Simulation summary

When Fr2BaSrF6 (Fm-3m) is calculated with PET-MAD-S 1.6 (machine-learned potential), the enthalpy of formation is -3.61 eV atom⁻¹. When M-YTaO4 (C2/c) (+1% uniaxial strain along [100]) is calculated with DFT-PBEsol (remark: without LO-TO splitting), the highest-frequency Γ mode without LO–TO splitting is 801 cm-1. Experiment gives unstrained YTaO4 (C2/c) a highest zone-centre phonon of 825 cm⁻¹ (powder, Raman at room temperature). We ran DFT-r2SCAN on magnesium sesquicarbide (Mg2C3) (Pnnm, no. 58) (+6.75% shear strain between [001] and [010]) and found that its wavenumber of the lowest-lying optical phonon at the Brillouin zone centre (negative if imaginary) is 113.1 cm-1, its mean clamped-ion dielectric constant is 5.186 and its isotropically averaged refractive index n(λ → ∞) is 2.277. We ran DFT-r2SCAN on Ti3Zr (Pmm2, no. 25) and found that its volume per atom is 18.9 A^3/atom. When WCo3Al2 (P4/mmm, no. 123) (-0.75% biaxial strain in the (001) plane) is calculated with PET-OMat-S (machine-learned potential) (remark: without LO-TO splitting), the highest-frequency Γ mode without LO–TO splitting is 378 cm-1. We ran DFT (LDA) on BeCd2SeTe2 (P3m1) and found that its hole effective mass mh* harmonically averaged over directions is 0.173 m0, its Voigt–Reuss–Hill shear modulus is 13.85 GPa, its aggregate Young's modulus Y (VRH) is 38.06 GPa, its elastic modulus C11 is 61.01 GPa and its elastic modulus C12 is 42.08 GPa. When Co2Zn2Ge (P-3m1, no. 164) (-2.4% uniaxial strain along [11-20], other dimensions held) is calculated with MACE-MPA-0 (machine-learned potential), the wavenumber of the lowest-lying optical phonon at the Brillouin zone centre (negative if imaginary) is 123.6 cm-1. We ran MS1 on Zr6MoSn (Pm-3, no. 200) and found that its density of states N(E) averaged over approximately EF ± 0.2 eV is 1.627 states/eV per atom. When Ti3AlC (Pm-3m) (+2.25% uniaxial strain along [110]) is calculated with DFT-HSE06, the density of states N(E) averaged over approximately EF ± 0.2 eV is 0.449 states/eV per atom, the E(ε) − E(0) is 5.727 meV/atom and the uniaxial stress (tension positive) is 5.663 GPa. We ran DD-RSH-CAM on KBSiS4 (I-4, no. 82) and found that its calculated bandgap is 5.23 eV. When CaGa2SiP3N (Cm, no. 8) is calculated with DFT-PBEsol, the bulk modulus K is 78 GPa. When ScGa3 (Fm-3m, no. 225) is calculated with DFT-r2SCAN, the density of states N(E) averaged over approximately EF ± 0.2 eV is 0.647 states/eV per atom and the ⟨vF⟩ is 7.214 10⁵ m/s.